Calculated properties

With r²SCAN, we obtain for rhodochrosite (MnCO3) in R-3c a shear modulus (isotropic average) of 46.9 GPa, a polycrystalline Young's modulus E of 123 GPa, a Poisson coefficient ν in the isotropic approximation of 0.314, an elastic modulus C11 of 215 GPa, an elastic modulus C12 of 92.2 GPa and an elastic modulus C13 of 73.8 GPa. In the lab, it shows a C11 of 224 GPa (Brillouin scattering), a C12 of 93 GPa (Brillouin scattering) and a C13 of 76 GPa (Brillouin scattering).